## AsRhSe (Pmn21)
MACE-MPA-0+D3(BJ) (machine-learned potential) results
V/N: 18.2 Å^3/atom

## Al3CuRu2 (P3m1)
r²SCAN+D3(BJ)-ATM+SOC results
V/N: 13.8 Å^3/atom

## NbRhSi (F-43m)
r2SCAN meta-GGA results
V/N: 16.9 Å^3/atom
measured: NbRhSi (Pnma): volume = 14.48 Å³/atom (diffraction)

## Nb6PtTi (Pm-3)
HSE06 hybrid DFT results
V/N: 17.4 Å^3/atom

## scheelite-type LuO4V (I41/a), pressurized to 20 GPa
rev-vdW-DF2 results
V/N: 10.3 Å^3/atom
measured: LuO4V (I41/amd) at ambient pressure: volume = 12.80 Å³/atom (298 K, diffraction)

## SrAl2O4 (Pnma)
rigid-ion Morse (force field) results
V/N: 10.3 Å^3/atom
measured: SrAl2O4 (P21): volume = 13.71 Å³/atom (diffraction)

## Se2SnSr (R-3m)
PET-OMAD-S (machine-learned potential) results
V/N: 28.5 Å^3/atom

## Rh (R-3m)
HSE12 results
V/N: 13.5 Å^3/atom
measured: Rh (Fm-3m): volume = 13.75 Å³/atom (diffraction)

## Cd3MgS2Se2 (P3m1)
DFT (PBEsol) results
V/N: 25.9 Å^3/atom

## ordered Rb0.5Na0.5H (Amm2)
r2SCAN meta-GGA results
V/N: 20.6 Å^3/atom

## Se5Zr (Cmcm), under uniaxial strain of -0.8% in the [001] direction
optPBE-vdW results
V/N: 27.5 Å^3/atom

## AgAl4Cu (P4/mmm)
DFT (PBEsol) results
V/N: 17.0 Å^3/atom

## GeMoNbTi (P4mm)
DFT (PBEsol) results
V/N: 15.7 Å^3/atom

## Al2MgO4 spinel, under uniaxial strain of +0.8% in the [110] direction
DFT (PBEsol) results
V/N: 9.5 Å^3/atom
measured: unstrained Al2MgO4 (Fd-3m): volume = 9.87 Å³/atom (diffraction)

## HfIr2Sc (P4/mmm)
SevenNet-l3i5 (machine-learned potential) results
V/N: 17.5 Å^3/atom

## Al2Ga3InN6 (C222)
r2SCAN meta-GGA results
V/N: 11.7 Å^3/atom

## orthorhombic S3Sb2
optB88-vdW results
V/N: 25.6 Å^3/atom
measured: volume = 24.33 Å³/atom (225 K, diffraction)

## CoPtW (Imm2)
HISS results
V/N: 13.3 Å^3/atom

## AgGaSeTe (I212121)
PET-OMAD-S (machine-learned potential) results
V/N: 27.0 Å^3/atom

## AsLaO6Ra2 (Fm-3m)
DFT (PBEsol) results
V/N: 15.1 Å^3/atom

## alpha-quartz O2Si (P3221)
DFT (PBEsol) results
V/N: 12.9 Å^3/atom
measured: volume = 12.58 Å³/atom (diffraction)

## NiTiZr (P4/nmm)
HSE03 results
V/N: 16.4 Å^3/atom

## CrRbS2 (R3m), biaxially strained by +2% in the (10-10) plane
HSE06 hybrid DFT results
V/N: 22.3 Å^3/atom

## Ge2N4Sn (Imma), biaxially strained by +1% in the (010) plane
PET-OMat-S (machine-learned potential) results
V/N: 11.6 Å^3/atom

## Mo4AlPt3 (Amm2)
DFT (PBEsol) results
V/N: 14.9 Å^3/atom

## Ru2PtNi (Cmmm), +1.6% biaxial strain in the (100) plane
HSE06 hybrid DFT results
V/N: 13.4 Å^3/atom

## Sn7GeAs8Se8 (P2)
rVV10 results
V/N: 29.8 Å^3/atom

## CdPbSe4Sn2 (P2/m), biaxially strained by +0.8% in the (001) plane
DFT-LDA results
V/N: 25.3 Å^3/atom

## AcCsSe2 (P63/mmc)
DFT-LDA results
V/N: 36.0 Å^3/atom

## O4SrTe (P2/c)
PET-MAD-S 1.6+D3(BJ) (machine-learned potential) results
V/N: 14.4 Å^3/atom
measured: O4SrTe (Pbcn): volume = 15.40 Å³/atom (295 K, diffraction)

## CScZr3 (Pm-3m)
r2SCAN meta-GGA results
V/N: 20.0 Å^3/atom

## MgCdZnTe3 (Imm2)
HSE06 hybrid DFT results
V/N: 32.6 Å^3/atom